formula	space group	case	method	remark	result	measured
Sc$_{2}$GaAlO$_{6}$	No. 146	-	MS2	-	electron band mass 2.43 m0	-
orthorhombic LaScO3	Pnma	+4.5% uniaxial strain along [100]	DFT-PBEsol	-	a-axis length 6.023 Å; unit-cell edge length b 7.949 Å; unit cell dimension c 5.558 Å; density ρ 5.787 g/cm^3; average distance from each atom to its closest neighbor 2.148 Å; smallest first-neighbour distance of oxygen 2.079 Å	LaScO3 (Pnma): a = 5.791, b = 8.095, c = 5.68 Å (diffraction, on the paper's own axes); unstrained LaScO3 (perovskite, Pnma): density 5.786 g/cm³ (from unit-cell volume)
ZrPtS$_{2}$Se$_{2}$	-	sheet, +3% uniaxial strain in its plane, at right angles to a shortest lattice vector	DFT-PBE	doubtful	hole effective mass (harmonic mean over directions) 0.359 m0	-
antifluorite dipotassium monosulfide	-	-	hybrid DFT (HSE06)	-	computed bandgap 3.50 eV	-
AlFeCo2	P4/mmm	-	PET-OMat-S (machine-learned potential)	without LO-TO splitting	ω$_{max}$(Γ) 363 cm^-1	-
ZrPCl	No. 156	-0.8% biaxial strain in the (0001) plane	PBE+D3(BJ)	-	average volume per atom 22.6 A^3/atom	-
ZrTiSi$_{4}$	No. 59	+3% biaxial strain in the (010) plane	TPSS	-	density of electronic states g(E) within roughly 0.4 eV on either side of the Fermi level 0.299 states/eV per atom	-
InGaAl2Se6	Cm	-	DFT (LDA)	-	density ρ 4.447 g/cm^3; average distance from each atom to its closest neighbor 2.414 Å; a-axis length 16.46 Å; unit-cell edge length b 3.752 Å; unit cell dimension c 10.37 Å; angle between the a and c axes of the conventional cell 123.8 degrees	-
Al5GaAs6	P31m	-	PET-MAD-S 1.6 (machine-learned potential)	-	formation enthalpy -0.58 eV per atom	-
wurtzite cadmium monosulfide	No. 186	-	WC	-	hole effective mass (harmonic mean over directions) 0.311 m0	hole mass 0.8 m_e (300 K)
WMo$_{2}$N$_{3}$	No. 194	-	PET-MAD-S 1.6 (machine-learned potential)	-	formation enthalpy -0.45 eV per atom	-
SbAlP2	P-4m2	on the lattice of GaAlP2	DFT (LDA)	-	density of electronic states g(E) within roughly 0.2 eV on either side of the Fermi level 0.481 states/eV per atom; Fermi velocity averaged over the Fermi surface 5.909 10⁵ m/s	-